Calculated properties

Calculations on Au6MgAl (space group #225) with HSE (remark: without LO-TO splitting) yield an ω_max(Γ) of 217 cm-1. Calculations on tetragonal magnesium fluoride with r²SCAN (remark: without LO-TO splitting) yield an ω_max(Γ) of 526 cm-1. Experimentally, it has a highest zone-centre phonon of 511.2 cm⁻¹ (rutile, single crystal, 300 K, Raman spectroscopy). With LDA, we obtain for PdSn2 (space group #225) (remark: without LO-TO splitting) an ω_max(Γ) of 145 cm-1. Calculations on NaSrBi (space group #216) with GGA-PBEsol (remark: without LO-TO splitting) yield an ω_max(Γ) of 137 cm-1. With GGA-PBEsol, we obtain for Zr2MoRh (space group #225) (remark: without LO-TO splitting) an ω_max(Γ) of 210 cm-1. With r²SCAN, we obtain for Pd3Si2 (space group #166) ((0001) plane strained biaxially by -2.4%) (remark: without LO-TO splitting) an ω_max(Γ) of 392 cm-1. With MACE-MPA-0 (machine-learned potential), we obtain for TiPd4 (space group #87) (remark: without LO-TO splitting) an ω_max(Γ) of 191 cm-1. Calculations on 3R-niobium diselenide with r²SCAN+D3(BJ) (remark: without LO-TO splitting) yield an ω_max(Γ) of 284 cm-1. With r²SCAN, we obtain for Sn3Pb3Si2 (space group #156) ((0001) plane strained biaxially by +0.5%) (remark: without LO-TO splitting) an ω_max(Γ) of 406 cm-1. Calculations on titanium disulfide (space group #136) (at a pressure of 6 GPa) with optB86b-vdW (remark: without LO-TO splitting) yield an ω_max(Γ) of 436 cm-1. Calculations on WPdPt (space group #63) with HSE (remark: without LO-TO splitting) yield an ω_max(Γ) of 237 cm-1. Calculations on Sc2RuIn (space group #123) (at a pressure of 1 GPa) with HSE (remark: doubtful; without LO-TO splitting) yield an ω_max(Γ) of 320 cm-1. Calculations on nickel trifluoride (space group #167) (with the lattice vectors of PdF3) with GGA-PBEsol (remark: without LO-TO splitting) yield an ω_max(Γ) of 435 cm-1. With PET-MAD-S 1.6 (machine-learned potential), we obtain for ordered SnCd2Se0.5Te2.5 (space group #156) (remark: without LO-TO splitting) an ω_max(Γ) of 135 cm-1. With GGA-PBEsol, we obtain for TiRh2Ge2 (space group #139) ((001) plane strained biaxially by +2%) (remark: without LO-TO splitting) an ω_max(Γ) of 342 cm-1. Calculations on ordered In0.8Ga0.2As0.6Sb0.4 (space group #160) (at a pressure of 3 GPa) with PET-OMat-S (machine-learned potential) (remark: without LO-TO splitting) yield an ω_max(Γ) of 220 cm-1. With PET-MAD-S 1.6 (machine-learned potential), we obtain for PbMg2ZnSe4 (space group Pm) (on the lattice of PbCd2ZnSe4) (remark: without LO-TO splitting) an ω_max(Γ) of 272 cm-1. With r²SCAN, we obtain for RbK2LaCl6 (space group #146) (uniaxial [0001] strain of +1.5%) (remark: without LO-TO splitting) an ω_max(Γ) of 242 cm-1. With GGA-PBEsol, we obtain for Sc3InS6 (space group #146) (remark: without LO-TO splitting) an ω_max(Γ) of 341 cm-1. With r²SCAN+rVV10, we obtain for molybdenum trioxide-II (remark: without LO-TO splitting) an ω_max(Γ) of 1048 cm-1. Measurements on MoO3 (orthorhombic alpha, Pnma) find a highest zone-centre phonon of 996 cm⁻¹ (300 K, micro-Raman). With GGA-PBEsol, we obtain for ScIn2N3 (space group P-3m1) (-2.25% biaxial strain in the (0001) plane, other dimensions held) (remark: without LO-TO splitting) an ω_max(Γ) of 624 cm-1. With rVV10, we obtain for F (space group P63/m) (at 1 GPa) (remark: without LO-TO splitting) an ω_max(Γ) of 946 cm-1. With HSE, we obtain for LaAlSeS (space group Pm) (-1.6% biaxial strain in the (001) plane) (remark: without LO-TO splitting) an ω_max(Γ) of 333 cm-1. Calculations on CaCuSi3 (space group I4mm) with PET-MAD-S 1.6 (machine-learned potential) (remark: without LO-TO splitting) yield an ω_max(Γ) of 396 cm-1. With GGA-PBEsol, we obtain for BaPtTeO6 (space group #149) (remark: without LO-TO splitting) an ω_max(Γ) of 650 cm-1. With HSE06+D3, we obtain for 3R-gallium selenide (+2% uniaxial deformation along [1-100], cell otherwise fixed) (remark: without LO-TO splitting) an ω_max(Γ) of 308 cm-1. Measurements on unstrained GaSe (γ, R3m) find a highest zone-centre phonon of 307.4 cm⁻¹ (single crystal, 298 K, A1 mode, Raman scattering). Calculations on Be3Zn2O5 (space group #160) with r²SCAN (remark: without LO-TO splitting) yield an ω_max(Γ) of 1044 cm-1. Calculations on HfVSe3Te (space group P3m1) (on the lattice of HfSnSe3Te) with r²SCAN+D3(BJ) (remark: without LO-TO splitting) yield an ω_max(Γ) of 206 cm-1. With HSE, we obtain for BaSrAsI (space group #160) ((11-20) plane strained biaxially by -0.8%) (remark: without LO-TO splitting) an ω_max(Γ) of 148 cm-1. With LDA, we obtain for ordered Mg0.8Hg0.2O (space group #87) (remark: without LO-TO splitting) an ω_max(Γ) of 602 cm-1. With HSE, we obtain for BaSn2 (space group #74) (remark: without LO-TO splitting) an ω_max(Γ) of 135 cm-1. With r²SCAN, we obtain for Ni3CuAl4 (space group #123) (remark: without LO-TO splitting) an ω_max(Γ) of 374 cm-1.